Experiment gives SnCuF6 (R-3) a volume of 13.12 Å³/atom (diffraction).
Q: What does SevenNet-l3i5 (machine-learned potential) give for SnCuF6 (I4/m)?
A: The cell volume per atom is 16 A^3/atom.

Q: What does r2SCAN meta-GGA give for AlAg2NaF6 (Fm-3m) (at 3 GPa) (remark: doubtful)?
A: The reciprocal of the direction-averaged inverse hole effective mass is 3.010 m0.

Task: estimate the DFT (PBEsol) result for PbRhIrSc3 (I4/mmm) (I4/mmm order with 80% unlike pairs).
Answer: formation energy -0.8 eV/atom

Q: What does PET-OMAD-S (machine-learned potential) give for Li4B4TeSSe6 (P1)?
A: The cell volume per atom is 18 A^3/atom.

Task: estimate the SevenNet-l3i5 (machine-learned potential) result for Ga2HgTe2Se2 (P1).
Answer: shear modulus (VRH average) 13.89 GPa, VRH-averaged elastic modulus E 35.52 GPa, Poisson's ratio νH in the Hill approximation 0.279, polycrystalline longitudinal sound velocity 2.787 km/s, polycrystalline transverse sound velocity 1.544 km/s and Debye temperature from elastic constants 163.6 K

Task: estimate the WC result for Cu2Ag2O3 (I41/amd) (at 6 GPa).
Answer: spin polarisation near the Fermi level 3.61 %

Task: estimate the vdW-DF3-opt1 result for In3GaAs4 (Amm2).
Answer: cell volume per atom 29 A^3/atom

Task: estimate the r2SCAN meta-GGA result for Zn3Pb2MgTe6 (P3m1) (on the lattice of MgHg2Zn3Te6).
Answer: electron band mass 0.21 m0

Q: What does r2SCAN meta-GGA give for Al5AuMoTa (Pmm2)?
A: The Debye temperature from elastic constants is 454.6 K.

Q: What does DFT (PBEsol) give for HfYNO2 (I212121) (remark: without LO-TO splitting)?
A: The highest-frequency Γ mode without LO–TO splitting is 851 cm⁻¹.

Q: What does rev-vdW-DF2 give for Hf5S2Se4Te4 (P3m1)?
A: The formation energy is -1.2 eV/atom.

Q: What does MEAM (force field) give for WNi8 (I4/mmm) (-2.4% uniaxial strain along [100])?
A: The cell volume per atom is 11 A^3/atom.